CHGNet 0.3.0+D3(BJ) (machine-learned potential) predicts that InGaSe2 (space group Pm) has a volume of 26.0 Å³ per atom.

DFT-PBE gives In2GaAlAs3P (space group Pmm2, orthorhombic) a volume of 25.7 Å³ per atom.

GFN1-xTB (tight binding) predicts that zinc-blende SiGe (space group F-43m) has a volume of 23.1 Å³ per atom.

DFT-PBE predicts that TaMo5 (space group Cmmm, orthorhombic) has a volume of 16.1 Å³ per atom.

rigid-ion Morse (force field) gives rutile TiO2 (space group P42/mnm, tetragonal) a volume of 10.5 Å³ per atom. In the lab, it shows a volume of 10.41 Å³/atom (diffraction).

LAK gives Pb2SSe (space group P4/nmm, tetragonal) a volume of 29.7 Å³ per atom.

PET-MAD-S 1.6 (machine-learned potential) predicts that β-SiC has a volume of 10.3 Å³ per atom. When it is measured, the volume is 10.35 Å³/atom (diffraction).

SevenNet-0 (machine-learned potential) gives RbBiF4 (space group R-3m, rhombohedral) a volume of 18.9 Å³ per atom.

DFT-PBE gives WIrO4 (space group P-421m, tetragonal) a volume of 11.4 Å³ per atom.

PBE+D3 gives BaSrH3NO6 (space group P-6, hexagonal) a volume of 12.3 Å³ per atom.

SevenNet-0 (machine-learned potential) predicts that CoAu3 (space group Pm-3m, cubic) (remark: not the ground state) has a volume of 16.6 Å³ per atom.

rigid-ion Morse (force field) predicts that geikielite (MgTiO3) (space group R-3, rhombohedral) has a volume of 10.6 Å³ per atom. Experiment gives it a volume of 10.26 Å³/atom (diffraction).

MACE-MPA-0 (machine-learned potential) predicts that LaSc2GaO6 (space group R3, rhombohedral) has a volume of 12.3 Å³ per atom.

DFT-PBEsol gives PdZn (space group R-3m, rhombohedral) a volume of 14.2 Å³ per atom. Experimentally, PdZn (P4/mmm) has a volume of 14.06 Å³/atom (diffraction).

DFT-PBE gives half-Heusler TiPtGe (space group F-43m, cubic) a volume of 18.0 Å³ per atom.

MACE-MPA-0 (machine-learned potential) predicts that Ni4SiGeO8 (space group F-43m, cubic) has a volume of 10.0 Å³ per atom.

DFT-PBE gives TaSe4 (space group P4/mcc) a volume of 23.4 Å³ per atom.

SevenNet-0 (machine-learned potential) gives Ba2AgSb (space group Fm-3m, cubic) a volume of 36.9 Å³ per atom.

PET-OMAD-S (machine-learned potential) gives AlInGaSb3 (space group P1, triclinic) a volume of 30.6 Å³ per atom.

PET-OMat-S (machine-learned potential) gives VNbC2 (space group R-3m, rhombohedral) a volume of 10.3 Å³ per atom.

DFT-PBE predicts that Ga5PN3As (space group Cm, monoclinic) has a volume of 15.3 Å³ per atom.

PET-OMat-S (machine-learned potential) predicts that Hf2Ti7 (space group Amm2, orthorhombic) has a volume of 18.3 Å³ per atom.

PET-MAD-S 1.6 (machine-learned potential) gives Ga3P2As (space group I-4m2) a volume of 21.1 Å³ per atom.

PET-MAD-S 1.6 (machine-learned potential) predicts that Ti3VWSi3 (space group P6322, hexagonal) has a volume of 14.7 Å³ per atom.

DFT-PBEsol predicts that rock-salt AgCl (space group Fm-3m, cubic) has a volume of 20.2 Å³ per atom. In the lab, it shows a volume of 21.33 Å³/atom (diffraction).

PET-MAD-S 1.6 (machine-learned potential) gives BaSrF4 (space group Pmn21) a volume of 16.4 Å³ per atom.

PET-OMat-S (machine-learned potential) gives pyrite-type ZnSe2 a volume of 21.6 Å³ per atom.

MACE-MPA-0 (machine-learned potential) gives SnGeO4 (space group Pmn21, orthorhombic) a volume of 11.1 Å³ per atom.

PET-OMAD-S (machine-learned potential) predicts that TaMo3 (space group Fm-3m, cubic) has a volume of 15.8 Å³ per atom.

SevenNet-l3i5 (machine-learned potential) gives TiNiSi4 (space group R-3m, rhombohedral) a volume of 15.0 Å³ per atom.

DFT-PBEsol gives Sc3GaO6 (space group R3, rhombohedral) a volume of 11.8 Å³ per atom.

PET-MAD-S 1.6 (machine-learned potential) gives VN (space group Fm-3m) a volume of 8.6 Å³ per atom. When it is measured, the volume is 8.82 Å³/atom (293 K, diffraction).